Calculated properties

| formula | space group | system | theory | remark | result | experimental value |
|---|---|---|---|---|---|---|
| rhombohedral Na$_3$AuS$_2$ | R32, #155 | on the lattice of Ag3AuS2 | PBEsol | doubtful | CBM effective mass 0.55 m₀ | - |
| α-Li$_3$N | - | - | HSE06 | - | density 1.343 g cm⁻³; average nearest-neighbor distance ⟨d$_{NN}$⟩ 1.999 Å; lattice parameter along the a axis 3.597 Å; c 3.845 Å; shortest Li nearest-neighbor distance 1.922 Å | density = 1.27 g/cm³, a = 3.648, c = 3.875 Å (293 K, powder X-ray diffraction) |
| Pb2B2SiO7 | P-421m | - | SevenNet-0 (machine-learned potential) | - | E$_{form}$ -2.11 eV atom⁻¹ | - |
| monoclinic In$_2$Al$_6$As$_6$BiSb | Cm, #8 | +1.5% shear strain between [100] and [010] | HSE06 | - | computed smallest valence-to-conduction band gap at the same k-point 0.755 eV; energy relative to the unstrained structure 0.543 meV/atom; τ$_{shear}$ 0.445 GPa | - |
| cubic VSi | P2$_1$3, #198 | - | PBEsol | - | E$_{form}$ -0.52 eV atom⁻¹ | - |
| tetragonal MgCrSi$_4$O$_{10}$ | P4/ncc, #130 | - | HISS | doubtful: the cell is unstable against strain in DFT | stiffness matrix element C11 238.7 GPa; stiffness matrix element C12 99.67 GPa; stiffness matrix element C13 61.86 GPa; stiffness matrix element C33 182.8 GPa; stiffness matrix element C44 -1.64 GPa | - |
| monoclinic Zn$_2$MoO$_4$ | C2/c, #15 | -1.2% uniaxial strain along [010] | WC | doubtful | CBM effective mass 0.45 m₀ | - |
| orthorhombic ordered Sn$_{0.25}$Si$_{0.75}$O$_2$ | Immm, #71 | -0.75% uniaxial strain along [100] | rigid-ion Morse (force field) | - | energy relative to the unstrained structure 0.650 meV/atom; uniaxial stress (tension positive) -3.036 GPa | - |
| Ti3Fe8Al | P3m1 | - | MACE-MPA-0 (machine-learned potential) | - | K$_0$ 118 GPa | - |
| tetragonal ordered PbSe$_{0.5}$Te$_{0.5}$ | P4/mmm, #123 | - | r2SCAN+SOC | doubtful: it includes the strain energy of another functional's geometry | configurational energy (Imma ordering taken as zero) 13.55 meV/atom | - |
| cubic TaFe$_4$Au | F$\bar{4}$3m, #216 | - | MACE-MPA-0 (machine-learned potential) | - | E$_{form}$ -0.09 eV atom⁻¹ | - |
| beta-PbO | - | - | r2SCAN+rVV10 | - | CBM effective mass 0.33 m₀ | - |
| Cr2Hf2C3 | R3m | - | PBEsol | - | E$_{form}$ -0.42 eV atom⁻¹ | - |
| cubic SrSnO3 | Pm-3m | +1.5% biaxial strain in the (111) plane | HSE06 | - | V/N 13.6 Å³ per atom | unstrained SrSnO3 (Pnma): volume = 13.13 Å³/atom (diffraction) |
| tetragonal ordered Sr$_{0.5}$Ca$_{0.5}$RuO$_3$ | P4/mmm, #123 | - | mTASK | - | 589 nm reflectivity 5.920 %; refractive index at 589 nm 0.847; optical extinction coefficient at a wavelength of 589 nm 0.435; refractive index at 193 nm 1.729; optical extinction coefficient at a wavelength of 193 nm 0.992 | - |
| Nb3VAu2 | C2/m | - | LDA | doubtful: it includes the strain energy of another functional's geometry | E$_{form}$ -0.10 eV atom⁻¹ | - |
| orthorhombic ZrNb$_2$Ti$_3$Ge$_2$Si | Amm2, #38 | - | r²SCAN | - | E$_{form}$ -0.74 eV atom⁻¹ | - |
| trigonal Li$_2$Ti$_7$Nb$_6$O$_{30}$ | P3, #143 | -3% uniaxial strain along [1-100] | PET-OMat-S+D3(BJ) (machine-learned potential) | - | V/N 11.8 Å³ per atom | - |
| rhombohedral KHgN3O6 | R3, rhombohedral | - | MACE-MPA-0 (machine-learned potential) | - | E$_{form}$ -0.66 eV atom⁻¹ | - |
| rhombohedral NpO$_2$F$_2$ | R$\bar{3}$m, #166 | +3% uniaxial strain along [11-20] | rVV10 | - | total magnetic moment per atom 0.20 μB/atom | - |
| tetragonal Ti$_3$Co$_5$Al$_2$ | P4/mmm, #123 | +2.4% biaxial strain in the (001) plane, other dimensions held | PBEsol | - | average nearest-neighbor distance ⟨d$_{NN}$⟩ 2.539 Å; shortest center-to-vertex distance in the Ti coordination polyhedron 2.527 Å; largest Ti–ligand distance in the first coordination shell 3.012 Å | - |
| monoclinic Re$_3$S$_3$Se$_2$Te | Cm, #8 | - | mTASK | - | D(E) averaged from about 0.2 eV below to about 0.2 eV above E$_F$ 0.287 states/eV per atom | - |
| rhombohedral Mo$_6$Al$_7$ | R$\bar{3}$m, #166 | - | r2SCAN+rVV10 | - | D(E) averaged from about 0.4 eV below to about 0.4 eV above E$_F$ 0.530 states/eV per atom | - |
| RuBiO3 | Pm-3m | - | PET-OMat-S (machine-learned potential) | - | V/N 12.6 Å³ per atom | - |
| trigonal ordered W$_{0.25}$Mo$_{0.75}$Se$_{0.75}$Te$_{1.25}$ | P3m1, #156 | - | rev-vdW-DF2 | - | V/N 23.5 Å³ per atom | - |
| Ca3WO6 | P21/c | at 4.5 GPa | HSE06 | - | V/N 12.5 Å³ per atom | Ca3WO6 (P21/c) at ambient pressure: volume = 12.91 Å³/atom (diffraction) |
| SrO | Pm-3m | at 5 GPa | HSE06 | - | lattice parameter along the a axis 3.061 Å; density 5.997 g cm⁻³; average nearest-neighbor distance ⟨d$_{NN}$⟩ 2.651 Å; shortest center-to-vertex distance in the Sr coordination polyhedron 2.651 Å; largest Sr–ligand distance in the first coordination shell 2.651 Å; volume strain ε$_V$ -4.418 % | SrO (Fm-3m) at ambient pressure: density = 4.9 g/cm³ |
| tetragonal InGa$_2$TiP$_4$ | P$\bar{4}$2m, #111 | on the lattice of InGa2AlP4 | PBEsol | - | total magnetic moment per atom 0.09 μB/atom | - |
| Sc2MoO6 | I-42m | on the lattice of Lu2MoO6 | HSE06 | - | average nearest-neighbor distance ⟨d$_{NN}$⟩ 1.973 Å; average Sc-site bond length (6 nearest neighbors) 2.241 Å | - |
| orthorhombic AgBi$_2$Sb | Pmmm, #47 | - | BEEF-vdW | - | D(E) averaged from about 0.2 eV below to about 0.2 eV above E$_F$ 0.481 states/eV per atom | - |
| trigonal ordered Hf$_{0.5}$Ti$_{0.5}$Fe$_2$ | P$\bar{3}$m1, #164 | - | r²SCAN | doubtful | shear sound speed (polycrystalline) 3.155 km s⁻¹; elastic Debye temperature θ$_D$ 433.4 K | - |
| orthorhombic AlMo$_5$W$_3$ | Imm2, #44 | - | PBEsol | - | D(E) averaged from about 0.2 eV below to about 0.2 eV above E$_F$ 0.505 states/eV per atom | - |